Calculated properties

When cubic ordered Ga0.75Al0.25N [P-43m] (uniaxial strain ε = -0.8% along [001]) is calculated with PBEsol, the average volume per atom is 11.1 Å3/atom.
We ran r²SCAN on hexagonal La2TeSeH2 [P-6m2] and found that its average volume per atom is 21.5 Å3/atom.
When trigonal SrCa2O3 [P-3m1] (at p = 12 GPa) is calculated with MACE-MPA-0+D3(BJ) (machine-learned potential), the average volume per atom is 13.5 Å3/atom.
When rhombohedral CsAg2YCl6 [R-3] is calculated with LDA, the average volume per atom is 29.9 Å3/atom.
When monoclinic Ca2YSe3 [C2/m] is calculated with MACE-MPA-0 (machine-learned potential), the average volume per atom is 25.4 Å3/atom.
We ran PBEsol on Ga2AlNAs2 [I-4m2] (at 10 GPa) and found that its average volume per atom is 16.8 Å3/atom.
When unstrained Nb3Sb (Pm-3n) is measured, the volume is 18.24 Å³/atom (diffraction). We ran PBEsol on A15 Nb3Sb (-1.2% isotropic strain within the (110) plane) and found that its average volume per atom is 17.7 Å3/atom.
We ran HSE06 on cubic Fr2MnCl6 [Fm-3m] and found that its average volume per atom is 33.3 Å3/atom.
When orthorhombic Si4CGe3 [Amm2] is calculated with r2SCAN+SOC, the average volume per atom is 18.4 Å3/atom.
When PbCd3S4 [Cm] (+2% biaxial strain in the (100) plane) is calculated with HSE06, the average volume per atom is 27.4 Å3/atom.
When tetragonal Hf4SnPbAs6 [I-42m] (+1.6% isotropic strain within the (100) plane) is calculated with SevenNet-l3i5 (machine-learned potential), the average volume per atom is 20.7 Å3/atom.
We ran r²SCAN on trigonal LiScTe2 [P-3m1] and found that its average volume per atom is 26.0 Å3/atom.
Measurements on SiSe2 (Ibam) find a volume of 28.25 Å³/atom (diffraction). We ran LDA on trigonal silicon diselenide [P3_221] and found that its average volume per atom is 23.8 Å3/atom.
Experiment gives GeO2 (P42/mnm) a volume of 9.22 Å³/atom (diffraction). We ran MACE-MPA-0 (machine-learned potential) on GeO2 [Fm-3m] and found that its average volume per atom is 9.3 Å3/atom.
We ran PET-OMat-S (machine-learned potential) on HfZrN2Se [C2/m] and found that its average volume per atom is 15.3 Å3/atom.
We ran r2SCAN-L on rhombohedral AlBP2 [R3m] (at p = 4.5 GPa) and found that its average volume per atom is 15.3 Å3/atom.